With DFT-PBE, we obtain for a sheet of GeSb2SeTe3 (+2% uniaxial strain along a shortest lattice vector) a mean distance to the nearest neighbour of 2.927 Å, a height between the outermost atoms of 10.99 Å, a shortest distance from Se to its first shell of neighbours of 2.660 Å, a longest distance from Se to its first shell of neighbours of 2.714 Å and a transverse strain in the plane of -0.573 %.
With DFT-PBEsol, we obtain for Cd$_2$Na (P6$_3$/mmc) (under 6 GPa) a volume of 19.7 Å³ per atom.
With PBE+D3(BJ), we obtain for matlockite-type BiOCl (remark: without LO-TO splitting) a highest zone-center phonon frequency of 466 cm⁻¹.
With SevenNet-l3i5 (machine-learned potential), we obtain for TiW2NbCo8 (P3m1) a volume of 12.2 Å³ per atom.
With DFT (LDA), we obtain for YTlO$_3$ (R32) a hole mass (harmonic mean over directions) of 2.127 m_e.
With DFT-PBEsol, we obtain for ZnMn$_3$O$_7$ (R$\bar{3}$) (-2% equibiaxial strain in (0001)) a strain normal to the (0001) plane of 2.140 %.
With DFT-PBEsol, we obtain for Y4As2Te3 (P-6m2) a formation energy of -0.97 eV per atom.
With DFT-PBE, we obtain for TiO$_2$ (Pnma) (-1.5% equibiaxial strain in (001)) a longest distance from Ti to its first shell of neighbours of 2.009 Å and a strain normal to the (001) plane of 1.813 %.
With GFN1-xTB (tight binding), we obtain for ordered Ge$_{0.125}$Si$_{0.875}$ (Amm2) (+1% biaxial (100) strain at constant perpendicular cell length) a theoretical smallest direct gap of 0.417 eV.
Calculations on CuNi$_4$FeS$_8$ (F$\bar{4}$3m) with WC yield a density of states within about 0.4 eV of the Fermi level of 0.569 states/eV per atom.
With DFT-PBEsol, we obtain for Hf2CoNi2Si4 (Imm2) a density of states within about 0.2 eV of the Fermi level of 0.676 states/eV per atom.
Calculations on TaW (Cmmm) with MACE-MPA-0 (machine-learned potential) yield a volume of 17.0 Å³ per atom.
Calculations on ordered Mg$_{0.5}$Cd$_{0.25}$Zn$_{0.25}$Se (P4mm) with MACE-MPA-0 (machine-learned potential) yield a volume of 21.4 Å³ per atom.
Calculations on Li$_3$Bi (P6$_3$/mmc) (+1.6% axial strain in the [11$\bar{2}$0] direction) with PET-OMat-S (machine-learned potential) yield a volume of 21.5 Å³ per atom.
With r2SCAN+D3(BJ), we obtain for 3R-GaSe (+2.4% biaxial (0001) strain at constant perpendicular cell length) a hole mass (harmonic mean over directions) of 0.291 m_e, an energy relative to the unstrained cell of 10.46 meV/atom and a mean in-plane stress, positive in tension of 2.826 GPa. In experiments on GaSe (phase not stated), the hole mass is 0.5 m_e (density-of-states, approximate value, p-type, Hall constant).
With MACE-MPA-0 (machine-learned potential), we obtain for ordered Hg$_{0.25}$Cd$_{0.75}$S$_{0.5}$Se$_{0.5}$ (P3m1) (+2% equibiaxial strain in (0001)) an energy relative to the unstrained cell of 5.449 meV/atom and a mean in-plane stress, positive in tension of 1.510 GPa.
With rev-vdW-DF2, we obtain for ordered MoSe$_{0.5}$Te$_{1.5}$ (P3m1) (-1.2% equibiaxial strain in (0001)) a hole mass (harmonic mean over directions) of 2.320 m_e, an energy relative to the unstrained cell of 3.823 meV/atom and a mean in-plane stress, positive in tension of -2.069 GPa.
Calculations on β-SbO$_2$ (C2/c) with PBEsol+D3(BJ) yield a mean electron effective mass of 0.78 electron masses.
With DFT-PBE, we obtain for Al$_4$TiC$_4$ (P$\bar{3}$m1) (+2% axial strain in the [1$\bar{1}$00] direction) a mean transverse strain of -0.492 %.
With HSE06@PBE, we obtain for a sheet of Sn2GeMgO4 (+0.8% uniaxial strain along a shortest lattice vector) a theoretical smallest direct gap of 3.303 eV.
With MACE-MPA-0 (machine-learned potential), we obtain for ZrAlN (P31m) a bulk modulus of 156 GPa.
Calculations on ordered In$_{0.5}$Al$_{0.5}$As (P$\bar{6}$m2) with DFT-r2SCAN (remark: doubtful) yield a density of states within about 0.2 eV of the Fermi level of 0.218 states/eV per atom.
Calculations on NaCl-type CdTe with DFT-PBE yield a volume of 28.8 Å³ per atom. In experiments on CdTe (F-43m), the volume is 34.01 Å³/atom (diffraction).
With DFT-PBE, we obtain for ScCo4Si (P-6m2) (on the lattice of YCo4Si) a net magnetic moment of 0.72 μB per atom.
With GW (G0W0 from PBE), we obtain for zinc-blende BAs (-2.4% equibiaxial strain in (001)) a theoretical smallest direct gap of 3.980 eV. As measured, unstrained BAs (zinc blende, F-43m) has a smallest direct gap of 4.12 eV (300 K, spectroscopic ellipsometry).
With DFT-PBEsol, we obtain for RuSe2 (Pnnm) (remark: doubtful) a mean electronic relative permittivity of 19.69 and a long-wavelength refractive index (mean over directions) of 4.437.
Calculations on ordered Na$_{0.5}$Li$_{0.5}$C (Imm2) (+1% equibiaxial strain in (010)) with DFT-PBE yield a lattice constant b of 5.073 Å, a lattice constant c of 6.034 Å, a density of 1.434 g/cm³, a mean distance to the nearest neighbour of 1.824 Å and a strain normal to the (010) plane of -0.469 %.
With DFT-r2SCAN, we obtain for BaCaVO$_4$ (I4mm) a net magnetic moment of 0.14 μB per atom.
With MACE-MPA-0 (machine-learned potential), we obtain for TiPt$_2$NiSi$_4$ (Pm) (remark: without LO-TO splitting) a highest zone-center phonon frequency of 378 cm⁻¹.
With DFT-PBE, we obtain for ordered Ca$_{0.5}$Sr$_{0.5}$ZrO$_3$ (P4/mmm) (remark: doubtful) a hole mass (harmonic mean over directions) of 1.283 m_e.
With r2SCAN+D3(BJ), we obtain for RuO$_4$ (C2/c) (under 8 GPa) a theoretical smallest direct gap of 2.357 eV.
With GW (G0W0 from PBE), we obtain for c-BN (-1.6% equibiaxial strain in (001)) a theoretical smallest direct gap of 10.99 eV. Experiment gives BN (hexagonal (h-BN), P63/mmc) a smallest direct gap of 6.45 eV (film, doped, 300 K, photocurrent excitation spectroscopy).